Relaxed structures from a DFT study of interstitial Mn in PbTiO3 (P4mm)

They can include metastable forms and reference structures, such as a clean host or a free molecule. Learned potentials proposed many of the starting structures, and made any amorphous part.

A periodic cell (MnO69Pb23Ti23, charge +2, atomic moments summing to 2.9 μB), relaxed in r2SCAN:
116
Lattice="-11.5269 3.8423 0 0 -11.5269 4.4826 -3.8423 7.6846 8.9651" pbc="T T T"
O -5.771 0.008 1.642
O -3.843 -1.888 1.674
O -9.629 0.008 1.666
O -7.695 1.941 1.662
O -3.838 1.903 1.667
O -1.873 -0.002 1.797
O -11.533 1.968 1.803
Mn -11.53 3.838 1.808
O -9.658 3.837 1.786
Ti -9.619 -1.929 2.104
Ti -5.786 -1.912 2.116
Ti -5.769 1.915 2.114
Ti -2.005 -1.995 2.193
Ti -9.536 1.842 2.182
Ti -1.996 1.988 2.186
O -9.636 -5.795 3.781
O -5.781 -5.79 3.869
O -1.898 -5.793 3.871
O -9.63 -1.956 3.864
O -1.996 -1.991 3.945
O -5.78 -1.933 3.875
O -9.543 1.851 3.934
O -5.774 1.904 3.868
O -1.986 1.97 3.937
O -9.552 5.813 3.933
Pb -7.673 -7.681 4.523
Pb -3.853 -7.669 4.54
Pb -11.526 -3.834 4.53
Pb -3.857 -3.857 4.596
Pb -7.666 -3.833 4.551
Pb -11.531 -0.014 4.591
Pb -7.675 -0.021 4.59
Pb -3.865 -0.016 4.602
Pb -7.697 3.815 4.572
Pb -3.861 3.832 4.554
Pb -11.536 3.833 4.736
O -5.761 -7.7 6.126
O -7.69 -5.802 6.147
O -11.526 -1.937 6.142
O -5.78 3.827 6.139
O -7.692 5.766 6.147
O -13.452 7.679 6.141
O -1.899 -7.7 6.15
O -3.837 -5.796 6.165
O -9.624 -3.86 6.151
O -5.78 -3.868 6.167
O -1.929 -3.861 6.186
O -7.693 -1.952 6.154
O -3.859 -1.949 6.189
O -9.602 -0.014 6.179
O -5.766 -0.014 6.178
O -11.529 1.899 6.197
O -7.682 1.904 6.172
O -3.857 1.928 6.168
O -13.472 3.837 6.199
O -9.594 3.84 6.192
O -11.529 5.773 6.193
O -11.527 -5.818 6.272
Ti -5.792 5.738 6.528
Ti -5.753 -5.786 6.611
Ti -1.91 -5.767 6.619
Ti -9.61 -1.917 6.612
Ti -5.777 -1.934 6.627
Ti -1.936 -1.938 6.631
Ti -9.59 1.909 6.622
Ti -5.768 1.915 6.618
Ti -13.471 5.778 6.612
Ti -9.595 5.786 6.61
Ti -9.532 -5.698 6.664
O -5.718 5.812 8.292
O -13.49 9.651 8.287
O -5.781 -5.796 8.368
O -13.427 -1.947 8.375
O -9.614 -1.931 8.368
O -5.783 -1.922 8.385
O -13.448 1.918 8.389
O -9.576 1.93 8.382
O -5.758 1.954 8.378
O -13.477 5.81 8.372
O -9.582 5.806 8.375
Pb -11.509 -3.85 9.049
Pb -7.686 -3.827 9.032
Pb -3.841 -3.839 8.952
Pb -11.507 0.007 9.014
Pb -7.704 0.025 9.027
Pb -3.841 0.02 9.001
Pb -7.7 3.833 9.035
Pb -3.847 3.843 9.014
Pb -11.503 3.868 9.025
Pb -11.517 7.673 9.016
Pb -7.702 7.683 9.014
O -3.843 -5.759 10.579
O -9.595 -3.833 10.648
O -5.76 -3.841 10.576
O -11.512 -1.924 10.612
O -7.695 -1.905 10.612
O -3.84 -1.91 10.56
O -13.442 0.003 10.565
O -9.606 0.011 10.626
O -5.768 0.02 10.6
O -11.507 1.941 10.591
O -7.678 1.942 10.63
O -3.845 1.928 10.612
O -13.441 3.863 10.584
O -9.599 3.861 10.622
O -5.748 3.854 10.639
O -11.535 5.786 10.619
Ti -13.419 -1.943 11.003
Ti -5.787 -1.885 10.992
Ti -13.413 1.955 10.98
Ti -9.602 -1.91 11.075
Ti -9.596 1.928 11.07
Ti -5.755 1.914 11.076
Pb -3.843 -3.828 12.604
O -5.717 -1.955 12.758
O -9.603 -1.912 12.84

A periodic cell (MnO36Pb12Ti12, charge +3, net moment 4 μB), relaxed in HSE06 with forces of up to 0.22 eV/Å left:
61
Lattice="7.6846 -3.8423 4.4826 3.8423 7.6846 -4.4826 -3.8423 7.6846 4.4826" pbc="T T T"
Mn 3.847 7.685 -2.654
O 3.844 5.833 -2.643
Ti 5.848 5.671 -2.271
O 1.907 1.917 -0.651
O 5.869 5.642 -0.552
O 1.831 5.653 -0.539
O 1.827 9.702 -0.533
Pb 0.024 3.807 0.113
Pb 7.681 3.832 0.111
Pb 3.869 3.853 0.143
Pb 0.015 7.679 0.13
Pb 7.678 7.679 0.113
Pb 3.84 11.511 0.102
Pb 0 11.568 0.075
Pb 3.818 7.639 0.303
O 5.771 0.034 1.65
O 3.835 1.896 1.745
O 7.69 1.938 1.716
O 5.747 3.826 1.736
O 7.691 5.731 1.722
O 0.013 5.764 1.716
O 3.836 5.759 1.726
O 1.938 7.681 1.711
O 5.75 7.656 1.675
O 0.008 9.601 1.694
O 3.83 9.597 1.656
O 1.909 11.54 1.695
O 1.856 0.003 1.849
O 1.902 3.831 1.778
O 9.679 3.842 1.848
O 0.005 1.85 1.856
Ti 1.894 9.619 2.144
Ti 5.74 9.576 2.069
Ti 9.514 1.838 2.228
Ti 5.773 1.921 2.188
Ti 5.777 5.727 2.179
Ti 1.897 5.762 2.195
Ti 9.513 5.84 2.235
Ti 2.012 2.004 2.263
O 5.788 -1.922 3.803
O -1.942 5.788 3.839
O 5.798 9.641 3.794
O 5.79 1.885 3.912
O 1.915 5.8 3.921
O 5.79 5.774 3.901
O 1.928 9.628 3.867
O 2.009 1.984 3.986
Pb 3.869 3.866 4.524
Pb -0.032 7.727 4.57
Pb 3.809 7.701 4.58
O 5.775 -0.022 6.19
O 3.854 1.947 6.204
O 5.719 3.847 6.217
O 1.971 3.863 6.2
O 3.852 5.746 6.193
O -0.016 5.794 6.155
O 5.783 7.711 6.161
Ti 5.816 1.891 6.599
Ti 1.891 5.839 6.561
Ti 5.817 5.811 6.59
Pb 3.796 3.857 7.964

A periodic cell (MnO36Pb12Ti12, charge +2, net moment 3 μB), relaxed in HSE06:
61
Lattice="7.6846 -3.8423 4.4826 3.8423 7.6846 -4.4826 -3.8423 7.6846 4.4826" pbc="T T T"
O 3.844 5.814 -2.631
Mn 3.841 7.68 -2.63
Ti 5.834 5.687 -2.254
O 1.884 1.897 -0.688
O 1.848 5.649 -0.535
O 5.847 5.655 -0.533
O 1.844 9.689 -0.523
Pb 0.019 3.804 0.137
Pb 7.687 3.833 0.139
Pb 0.014 7.684 0.131
Pb 7.686 7.674 0.12
Pb 3.838 11.524 0.115
Pb 0.003 11.576 0.101
Pb 3.857 3.843 0.173
Pb 3.821 7.653 0.311
O 5.768 0.028 1.634
O 7.695 1.923 1.707
O 5.764 3.823 1.736
O 0.007 5.743 1.699
O 7.698 5.728 1.721
O 5.777 7.662 1.709
O 0.008 9.625 1.682
O 3.828 9.62 1.705
O 1.909 11.55 1.705
O 1.865 0.001 1.844
O 3.831 1.9 1.75
O 1.894 3.822 1.778
O 3.833 5.736 1.768
O 1.901 7.684 1.753
O -0.001 1.861 1.854
O 9.658 3.838 1.864
Ti 5.756 9.599 2.062
Ti 9.533 1.844 2.231
Ti 5.774 1.914 2.179
Ti 5.773 5.742 2.187
Ti 1.894 5.766 2.201
Ti 9.53 5.827 2.243
Ti 1.899 9.621 2.162
Ti 1.989 1.985 2.268
O 5.824 -1.957 3.775
O -1.974 5.824 3.805
O 5.847 9.686 3.786
O 5.812 1.861 3.899
O 1.877 5.802 3.924
O 5.818 5.784 3.906
O 1.902 9.65 3.885
O 1.964 1.948 3.987
Pb 3.864 3.864 4.53
Pb -0.032 7.717 4.594
Pb 3.821 7.702 4.564
O 3.86 1.923 6.106
O 5.764 3.848 6.124
O 1.931 3.866 6.101
O 3.853 5.785 6.095
O 5.781 7.713 6.146
O 5.769 -0.026 6.186
O -0.02 5.797 6.162
Ti 1.909 5.81 6.532
Ti 5.805 5.797 6.55
Ti 5.798 1.906 6.564
Pb 3.834 3.863 8.154

A periodic cell (MnO36Pb12Ti12, charge +1, net moment 2 μB), relaxed in HSE06 with forces of up to 0.10 eV/Å left:
61
Lattice="7.6846 -3.8423 4.4826 3.8423 7.6846 -4.4826 -3.8423 7.6846 4.4826" pbc="T T T"
O 3.844 5.793 -2.629
Mn 3.84 7.676 -2.62
Ti 5.809 5.711 -2.252
O 1.871 1.893 -0.688
O 1.845 5.656 -0.529
O 5.844 5.668 -0.521
O 1.846 9.685 -0.518
Pb 0.025 3.83 0.13
Pb 7.671 3.841 0.138
Pb 0.016 7.681 0.135
Pb 7.69 7.67 0.126
Pb 3.831 11.525 0.125
Pb 0.011 11.555 0.105
Pb 3.849 3.846 0.183
Pb 3.82 7.653 0.323
O 5.76 0.019 1.63
O 3.837 1.909 1.74
O 7.687 1.917 1.69
O 5.769 3.833 1.734
O 0.006 5.746 1.699
O 7.698 5.744 1.712
O 5.778 7.671 1.709
O 0.005 9.621 1.686
O 3.831 9.614 1.714
O 1.915 11.539 1.706
O 1.881 0.001 1.845
O 1.903 3.831 1.77
O 3.839 5.743 1.771
O 1.9 7.684 1.753
O 0.001 1.874 1.853
O 9.64 3.843 1.862
Ti 5.759 9.602 2.063
Ti 5.778 1.913 2.165
Ti 9.555 1.869 2.224
Ti 5.788 5.745 2.179
Ti 1.897 5.758 2.198
Ti 9.556 5.809 2.238
Ti 1.898 9.63 2.164
Ti 1.969 1.962 2.263
O 5.827 -1.965 3.774
O -1.981 5.824 3.809
O 5.855 9.692 3.794
O 5.817 1.862 3.894
O 1.872 5.79 3.927
O 5.831 5.781 3.907
O 1.897 9.651 3.894
O 1.963 1.945 3.992
Pb 3.863 3.854 4.529
Pb -0.021 7.718 4.596
Pb 3.832 7.706 4.577
O 3.86 1.927 6.106
O 5.76 3.845 6.12
O 1.931 3.856 6.1
O 3.847 5.771 6.087
O 5.77 7.701 6.139
O 5.769 -0.016 6.18
O -0.018 5.786 6.157
Ti 1.897 5.803 6.524
Ti 5.796 5.802 6.542
Ti 5.793 1.9 6.562
Pb 3.835 3.872 8.164

A periodic cell (MnO36Pb12Ti12, charge +5, net moment 2 μB), relaxed in HSE06 with forces of up to 0.12 eV/Å left:
61
Lattice="7.6846 -3.8423 4.4826 3.8423 7.6846 -4.4826 -3.8423 7.6846 4.4826" pbc="T T T"
Ti 5.898 5.699 -2.365
O 2.136 7.728 -2.362
O 3.885 5.972 -2.349
Mn 4.008 7.851 -2.201
Ti 1.889 5.749 -2.102
O 5.158 8.93 -1.132
O 5.996 5.708 -0.627
O 1.886 9.823 -0.553
O 1.953 1.975 -0.419
O 1.825 5.689 -0.381
Pb 4.012 3.997 0.022
Pb 7.637 7.681 0.037
Pb 3.86 11.473 0.029
Pb 7.704 3.857 0.094
Pb 0.016 11.528 0.093
Pb 0.003 7.712 0.178
Pb 3.828 7.692 0.563
O 1.754 -0.088 1.414
O -0.106 1.792 1.483
O 5.825 0.051 1.649
Ti 2.045 2 1.695
O 5.753 3.86 1.702
O 7.705 5.747 1.728
O 3.863 5.768 1.665
O 1.948 7.721 1.728
O 5.742 7.686 1.684
O 3.865 9.611 1.662
O 1.914 11.557 1.701
O 3.837 1.865 1.754
O 7.754 1.995 1.797
O 1.888 3.805 1.835
O -0.004 5.791 1.767
O 0.011 9.613 1.805
Ti 5.813 1.95 2.16
Ti 1.868 5.719 2.153
Ti 5.827 5.726 2.195
Ti 9.524 5.883 2.202
Ti 1.907 9.674 2.191
Ti 5.816 9.652 2.192
Ti -1.842 9.688 2.281
O 5.694 -1.916 3.788
O 5.819 1.935 3.886
O -2.018 5.669 3.858
O 1.954 5.814 3.878
O 5.808 5.758 3.914
O 1.981 9.695 3.908
O 5.882 9.695 3.906
Pb 7.549 0.096 4.5
Pb 0.181 7.623 4.456
Pb 3.952 3.952 4.616
Pb 3.926 7.735 4.677
O 5.773 0.016 6.127
O 0.026 5.825 6.059
O 3.82 1.931 6.153
O 1.958 3.846 6.17
O 5.718 3.888 6.325
O 3.91 5.786 6.269
O 5.84 7.732 6.332
Ti 5.76 1.903 6.628
Ti 1.917 5.812 6.556
Pb 3.87 3.907 8.303

A periodic cell (MnO36Pb12Ti12, charge +7, net moment 4 μB), relaxed in HSE06:
61
Lattice="7.6846 -3.8423 4.4826 3.8423 7.6846 -4.4826 -3.8423 7.6846 4.4826" pbc="T T T"
O 3.798 5.817 -2.401
O 3.809 9.468 -2.428
Mn 3.813 7.642 -2.292
Ti 5.877 5.67 -2.182
O 1.438 2.293 -0.632
O 1.405 5.294 -0.53
O 5.901 5.521 -0.473
O 1.6 9.893 -0.47
Pb 7.63 3.787 0.045
Pb 3.796 11.535 0.105
Pb -0.005 11.633 0.15
Pb -0.022 3.808 0.223
Pb 3.85 3.83 0.15
Pb -0.044 7.724 0.164
Pb 3.832 7.677 0.485
O 5.746 0.057 1.453
O 7.731 1.88 1.541
O 5.746 7.643 1.521
O 7.772 5.785 1.613
O 1.948 7.693 1.632
O 3.873 9.603 1.63
O 3.8 5.755 1.654
O 1.827 11.55 1.701
O 3.818 1.921 1.831
O 1.672 3.817 1.75
O 5.841 3.798 1.759
O -0.054 5.89 1.838
O -0.079 9.539 1.878
O 1.818 -0.009 2.04
Ti 5.894 9.579 1.953
Ti 5.843 1.87 2.115
Ti 5.864 5.705 2.078
O 9.648 3.808 2.151
Ti 1.818 5.748 2.21
Ti 1.808 9.655 2.156
Ti 9.432 1.783 2.259
Ti 9.498 5.834 2.303
Ti 1.998 2.003 2.363
O 6.239 -1.54 3.719
O 6.104 9.454 3.7
O 6.141 1.554 3.811
O 5.956 5.889 3.79
O -2.194 5.594 3.905
O 1.902 5.756 3.927
O 1.943 9.71 3.868
O 2.019 2.11 4.08
Pb 3.904 7.72 4.341
Pb 3.951 -0.034 4.451
Pb 3.891 3.915 4.523
Pb -0.04 7.715 4.646
O 3.897 5.908 5.92
O 3.948 1.78 6.016
O 5.87 7.73 6.032
O 6.008 -0.044 6.099
O 0.04 5.779 6.26
O 2.198 3.887 6.358
O 5.531 3.883 6.475
Ti 2.028 5.928 6.47
Ti 5.694 5.871 6.629
Ti 5.75 1.923 6.665
Pb 3.736 3.88 8.221

A periodic cell (MnO36Pb12Ti12, charge +4, net moment 3 μB), relaxed in HSE06 with forces of up to 0.15 eV/Å left:
61
Lattice="7.6846 -3.8423 4.4826 3.8423 7.6846 -4.4826 -3.8423 7.6846 4.4826" pbc="T T T"
O 3.841 5.851 -2.589
Mn 3.848 7.687 -2.47
Ti 5.862 5.673 -2.261
O 1.863 1.879 -0.612
O 5.879 5.628 -0.541
O 1.823 5.656 -0.502
O 1.799 9.716 -0.514
Pb 0.013 3.798 0.132
Pb 3.861 3.83 0.109
Pb 7.673 3.813 0.11
Pb -0.022 7.681 0.107
Pb 7.712 7.684 0.08
Pb 3.825 11.541 0.067
Pb -0.029 11.555 0.098
Pb 3.83 7.647 0.373
O 3.836 9.573 1.541
O 3.841 5.786 1.603
O 1.975 7.684 1.604
O 5.718 7.659 1.576
O 5.784 0.03 1.663
O 3.842 1.882 1.737
O 7.695 1.947 1.726
O 5.736 3.819 1.713
O 7.694 5.74 1.709
O 0.007 5.787 1.731
O -0.005 9.58 1.712
O 1.921 11.539 1.691
O 1.917 3.832 1.776
O 1.839 0.001 1.916
O 0.006 1.838 1.923
O 9.698 3.843 1.903
Ti 5.767 9.606 2.009
Ti 1.878 5.748 2.144
Ti 5.795 5.706 2.124
Ti 1.872 9.631 2.099
Ti 5.775 1.911 2.197
Ti 9.508 1.827 2.261
Ti 2.032 2.004 2.273
Ti 9.51 5.853 2.251
O 5.808 9.655 3.743
O 5.824 -1.947 3.824
O 5.779 5.793 3.842
O 1.963 9.596 3.819
O 5.791 1.883 3.92
O -1.979 5.819 3.858
O 1.948 5.845 3.866
O 2.037 1.993 3.998
Pb 3.878 3.898 4.507
Pb -0.014 7.716 4.572
Pb 3.814 7.698 4.571
O 5.784 -0.014 6.213
O 3.851 1.937 6.191
O 5.696 3.849 6.21
O 1.976 3.867 6.189
O 3.848 5.747 6.187
O -0.006 5.799 6.16
O 5.787 7.703 6.203
Ti 5.799 1.91 6.616
Ti 1.906 5.837 6.579
Ti 5.785 5.791 6.631
Pb 3.76 3.821 8.084

A periodic cell (MnO36Pb12Ti12, charge +6, net moment 1 μB), relaxed in HSE06 with forces of up to 0.11 eV/Å left:
61
Lattice="7.6846 -3.8423 4.4826 3.8423 7.6846 -4.4826 -3.8423 7.6846 4.4826" pbc="T T T"
Ti 5.925 5.699 -2.378
O 3.894 6.033 -2.336
O 2.187 7.737 -2.312
Ti 1.877 5.734 -2.098
Mn 4.02 7.861 -2.123
O 5.13 8.906 -1.157
O 6.01 5.711 -0.638
O 1.887 9.845 -0.549
O 1.965 1.981 -0.432
O 1.825 5.676 -0.376
Pb 4.052 4.019 -0.012
Pb 7.704 3.862 0.085
Pb 7.649 7.679 0.072
Pb 0.018 11.521 0.072
Pb 3.867 11.493 0.05
Pb -0.008 7.706 0.172
Pb 3.8 7.659 0.63
O 1.751 -0.069 1.426
O -0.096 1.779 1.487
O 5.826 0.052 1.629
Ti 2.074 2.018 1.555
O 3.838 1.869 1.72
O 5.755 3.859 1.701
O 3.855 5.749 1.686
O 7.707 5.744 1.744
O 1.93 7.708 1.747
O 5.731 7.677 1.697
O 3.859 9.606 1.666
O 1.903 11.567 1.705
O 7.759 2.006 1.805
O 1.872 3.786 1.825
O -0.017 5.78 1.759
O 0.006 9.608 1.789
Ti 5.809 1.949 2.149
Ti 1.851 5.688 2.149
Ti 5.826 5.713 2.217
Ti 9.516 5.901 2.211
Ti 1.896 9.678 2.185
Ti 5.813 9.656 2.201
Ti -1.844 9.686 2.251
O 5.684 -1.879 3.795
O 5.804 1.909 3.877
O -2.007 5.677 3.872
O 1.929 5.789 3.875
O 5.808 5.75 3.937
O 1.978 9.705 3.902
O 5.88 9.703 3.917
Pb 0.224 7.603 4.418
Pb 7.522 0.116 4.477
Pb 3.938 3.938 4.61
Pb 3.935 7.734 4.673
O 0.035 5.819 6.041
O 5.76 0.019 6.116
O 3.816 1.922 6.164
O 1.952 3.847 6.183
O 5.714 3.886 6.325
O 3.912 5.793 6.265
O 5.858 7.738 6.325
Ti 5.757 1.915 6.638
Ti 1.93 5.818 6.563
Pb 3.866 3.892 8.324

A periodic cell (MnO36Pb12Ti12, charge +5, net moment 2 μB), relaxed in HSE06 with forces of up to 0.11 eV/Å left:
61
Lattice="7.6846 -3.8423 4.4826 3.8423 7.6846 -4.4826 -3.8423 7.6846 4.4826" pbc="T T T"
O 3.838 5.847 -2.562
Mn 3.843 7.686 -2.431
Ti 5.862 5.67 -2.259
O 1.847 1.924 -0.617
O 1.787 5.607 -0.502
O 5.901 5.586 -0.54
O 1.759 9.763 -0.511
Pb 0.009 3.8 0.137
Pb 3.87 3.82 0.123
Pb 7.695 3.812 0.104
Pb -0.017 7.679 0.112
Pb 7.707 7.685 0.08
Pb 3.834 11.55 0.081
Pb -0.031 11.552 0.105
Pb 3.821 7.652 0.382
O 3.838 9.587 1.532
O 3.839 5.773 1.586
O 1.968 7.685 1.602
O 5.72 7.659 1.562
O 5.78 0.03 1.655
O 3.842 1.882 1.725
O 7.694 1.946 1.706
O 5.742 3.82 1.717
O 7.696 5.731 1.691
O 0.002 5.784 1.735
O -0.011 9.589 1.709
O 1.898 11.542 1.674
O 1.9 3.831 1.76
O 1.841 0 1.937
O 0.003 1.841 1.95
O 9.687 3.844 1.942
Ti 5.78 9.612 2.005
Ti 1.876 5.743 2.139
Ti 5.798 5.705 2.111
Ti 1.871 9.636 2.092
Ti 5.774 1.912 2.184
Ti 9.505 1.827 2.262
Ti 2.032 2.009 2.274
Ti 9.508 5.858 2.254
O 5.833 9.65 3.744
O 5.837 -1.948 3.822
O 5.787 5.788 3.837
O 1.961 9.628 3.814
O 5.79 1.89 3.912
O -2.001 5.774 3.856
O 1.953 5.812 3.863
O 2.068 2.036 3.998
Pb 3.899 3.892 4.547
Pb -0.007 7.717 4.575
Pb 3.803 7.696 4.555
O 5.787 -0.017 6.194
O 3.856 1.922 6.171
O 5.685 3.85 6.247
O 1.979 3.867 6.197
O -0.003 5.798 6.155
O 3.852 5.769 6.162
O 5.784 7.707 6.172
Ti 5.796 1.897 6.611
Ti 1.912 5.832 6.574
Ti 5.785 5.8 6.623
Pb 3.794 3.825 8.117

A periodic cell (MnO36Pb12Ti12, charge +7, net moment 4 μB), relaxed in DD-RSH-CAM with forces of up to 0.15 eV/Å left:
61
Lattice="7.6846 -3.8423 4.4826 3.8423 7.6846 -4.4826 -3.8423 7.6846 4.4826" pbc="T T T"
O 3.8 5.805 -2.414
Mn 3.817 7.637 -2.359
O 3.808 9.469 -2.439
Ti 5.875 5.673 -2.16
O 1.424 2.318 -0.668
O 1.39 5.27 -0.537
O 5.902 5.526 -0.461
O 1.607 9.913 -0.478
Pb 7.625 3.789 0.074
Pb 3.788 11.526 0.12
Pb -0.02 3.792 0.209
Pb 3.857 3.835 0.167
Pb -0.03 7.738 0.182
Pb 0.006 11.667 0.169
Pb 3.821 7.673 0.579
O 5.741 0.058 1.453
O 5.747 7.638 1.536
O 7.731 1.879 1.556
O 7.778 5.784 1.63
O 1.672 3.808 1.744
O 3.794 5.756 1.687
O 1.934 7.696 1.678
O 3.871 9.593 1.656
O 1.838 11.559 1.704
O 3.815 1.932 1.85
O 5.841 3.796 1.762
O -0.056 5.867 1.818
O -0.079 9.568 1.86
Ti 5.911 9.578 1.939
O 1.826 -0.016 2.046
Ti 5.848 1.863 2.122
Ti 5.887 5.704 2.091
O 9.65 3.803 2.159
Ti 1.798 5.731 2.219
Ti 1.797 9.674 2.169
Ti 9.433 1.788 2.269
Ti 9.509 5.829 2.306
Ti 1.984 1.993 2.371
O 6.251 -1.526 3.688
O 6.131 9.448 3.67
O 6.149 1.539 3.806
O 5.957 5.876 3.791
O -2.202 5.566 3.861
O 1.88 5.745 3.928
O 1.927 9.724 3.872
O 2.007 2.094 4.082
Pb 3.907 7.727 4.377
Pb 3.96 -0.041 4.464
Pb 3.881 3.926 4.518
Pb -0.05 7.721 4.682
O 3.895 5.9 5.913
O 3.954 1.794 5.997
O 5.862 7.741 6.021
O 6.014 -0.055 6.07
O 2.204 3.887 6.333
O 0.037 5.777 6.269
O 5.538 3.885 6.453
Ti 2.023 5.931 6.458
Ti 5.754 1.91 6.636
Ti 5.695 5.887 6.608
Pb 3.743 3.895 8.149

A periodic cell (MnO36Pb12Ti12, charge +6, net moment 3 μB), relaxed in DD-RSH-CAM with forces of up to 0.17 eV/Å left:
61
Lattice="7.6846 -3.8423 4.4826 3.8423 7.6846 -4.4826 -3.8423 7.6846 4.4826" pbc="T T T"
O 3.846 5.834 -2.46
Mn 3.849 7.686 -2.466
Ti 5.928 5.686 -2.32
Ti 1.849 5.685 -2.124
O 6.098 5.5 -0.608
O 1.773 9.76 -0.511
O 1.912 1.89 -0.389
O 1.782 5.701 -0.42
Pb 4.047 3.919 0.011
Pb -0.091 3.915 0.128
Pb 7.704 7.684 0.109
Pb 7.74 3.835 0.238
Pb -0.025 7.724 0.176
Pb 0.01 11.546 0.167
Pb 3.805 7.679 0.477
O 3.841 9.595 1.514
O 3.893 1.884 1.589
O 3.87 5.796 1.577
O 5.734 7.701 1.597
O 1.935 11.56 1.614
O 5.83 0.008 1.681
O 7.716 2.007 1.706
O 5.765 3.843 1.696
O 7.712 5.707 1.689
O 1.965 7.719 1.674
O -0.042 1.835 1.827
Ti 2.084 2.004 1.807
O 1.935 3.818 1.767
O -0.002 5.756 1.752
O -0.002 9.649 1.833
O 1.847 -0.006 1.941
O 9.684 3.833 1.976
Ti 1.889 5.74 2.104
Ti 5.812 5.731 2.14
Ti 1.92 9.693 2.114
Ti 5.751 9.683 2.077
Ti 5.775 1.916 2.157
Ti 9.535 5.865 2.259
Ti -1.855 9.661 2.334
O 5.608 -2.077 3.805
O 2.069 1.973 3.756
O 1.975 5.811 3.821
O 5.763 5.774 3.84
O 2.136 9.767 3.82
O 5.587 9.825 3.801
O 5.759 1.907 3.87
O -1.934 5.767 3.906
Pb 0.004 3.851 4.472
Pb 0.147 7.613 4.461
Pb 3.937 3.935 4.553
Pb 3.888 7.729 4.635
O 0.019 5.815 6.04
O 1.919 3.855 6.105
O 5.731 0.007 6.201
O 3.822 1.998 6.318
O 5.751 3.885 6.348
O 5.726 7.691 6.335
O 3.865 5.664 6.386
Ti 1.883 5.798 6.568
Ti 5.779 1.923 6.682
Pb 3.782 3.91 8.084

A periodic cell (MnO36Pb12Ti12, charge +5, net moment 2 μB), relaxed in DD-RSH-CAM with forces of up to 0.12 eV/Å left:
61
Lattice="7.6846 -3.8423 4.4826 3.8423 7.6846 -4.4826 -3.8423 7.6846 4.4826" pbc="T T T"
O 3.843 5.839 -2.552
Mn 3.841 7.693 -2.586
Ti 5.89 5.718 -2.302
O 5.917 5.682 -0.587
O 1.839 5.742 -0.459
O 1.862 9.747 -0.532
O 1.93 1.936 -0.41
Pb 4.003 3.963 0.026
Pb 7.738 3.842 0.136
Pb 7.708 7.697 0.127
Pb 3.831 11.525 0.106
Pb 0.001 7.722 0.166
Pb 0.01 11.593 0.152
Pb 3.835 7.704 0.442
O 3.858 5.804 1.584
O 1.968 7.713 1.636
O 5.721 7.684 1.618
O 3.853 9.59 1.605
O 5.788 0.03 1.655
O 3.863 1.896 1.657
O 1.917 3.841 1.73
O 5.754 3.851 1.691
O 0.001 5.801 1.726
O 7.701 5.786 1.733
O 1.937 11.545 1.704
O 1.847 -0.01 1.813
O -0.025 1.851 1.791
O 7.706 1.942 1.77
Ti 2.067 2.016 1.809
O -0.005 9.596 1.81
O 9.678 3.851 1.934
Ti 1.89 5.744 2.1
Ti 5.812 5.725 2.142
Ti 5.775 9.603 2.142
Ti 5.79 1.94 2.155
Ti 9.539 5.859 2.239
Ti 1.902 9.652 2.15
Ti 9.519 1.858 2.315
Ti -1.844 9.679 2.313
O 5.7 -1.836 3.847
O 1.96 1.936 3.764
O 5.719 5.744 3.849
O 1.973 5.81 3.817
O 5.759 9.573 3.848
O 5.75 1.931 3.87
O -1.911 5.672 3.891
O 2.004 9.608 3.855
Pb 3.924 3.92 4.526
Pb 0.138 7.635 4.493
Pb 7.594 0.03 4.568
Pb 3.882 7.698 4.635
O 0.024 5.779 6.117
O 5.773 0.008 6.162
O 3.845 1.942 6.287
O 1.985 3.854 6.3
O 5.783 7.69 6.325
O 5.687 3.869 6.379
O 3.878 5.731 6.358
Ti 1.895 5.855 6.62
Ti 5.812 1.891 6.665
Pb 3.814 3.87 7.993

A periodic cell (MnO36Pb12Ti12, charge +4, net moment 3 μB), relaxed in DD-RSH-CAM:
61
Lattice="7.6846 -3.8423 4.4826 3.8423 7.6846 -4.4826 -3.8423 7.6846 4.4826" pbc="T T T"
O 3.845 5.842 -2.584
Mn 3.848 7.685 -2.546
Ti 5.858 5.676 -2.244
O 1.878 1.897 -0.653
O 5.876 5.63 -0.535
O 1.836 5.659 -0.506
O 1.812 9.718 -0.517
Pb 0.019 3.786 0.134
Pb 3.86 3.822 0.141
Pb 7.677 3.81 0.125
Pb -0.019 7.682 0.119
Pb 7.719 7.674 0.09
Pb 3.814 11.546 0.084
Pb -0.019 11.572 0.1
Pb 3.819 7.638 0.459
O 5.781 0.035 1.649
O 3.836 5.775 1.637
O 1.957 7.68 1.633
O 5.729 7.653 1.591
O 3.829 9.575 1.56
O 7.696 1.941 1.734
O 5.746 3.819 1.723
O 7.7 5.736 1.721
O 0.007 5.778 1.719
O -0.001 9.593 1.7
O 1.919 11.543 1.703
O 3.836 1.885 1.759
O 1.908 3.828 1.792
O 1.849 0.002 1.918
O 0.008 1.844 1.921
O 9.689 3.843 1.907
Ti 5.775 9.61 1.996
Ti 5.809 5.699 2.131
Ti 1.863 9.643 2.105
Ti 5.773 1.91 2.194
Ti 1.863 5.733 2.159
Ti 9.511 1.83 2.268
Ti 2.027 2.001 2.295
Ti 9.518 5.85 2.26
O 5.815 9.655 3.712
O 5.816 -1.93 3.784
O -1.966 5.803 3.819
O 5.792 5.781 3.839
O 1.941 9.613 3.814
O 5.792 1.874 3.906
O 1.918 5.827 3.87
O 2.023 1.984 4.007
Pb 3.883 3.899 4.513
Pb -0.031 7.725 4.586
Pb 3.812 7.708 4.582
O 5.786 -0.022 6.205
O 3.856 1.938 6.181
O 1.978 3.868 6.185
O 5.7 3.851 6.209
O -0.015 5.801 6.168
O 3.851 5.751 6.177
O 5.786 7.712 6.193
Ti 5.803 1.9 6.593
Ti 1.896 5.841 6.555
Ti 5.795 5.804 6.603
Pb 3.775 3.841 8.011
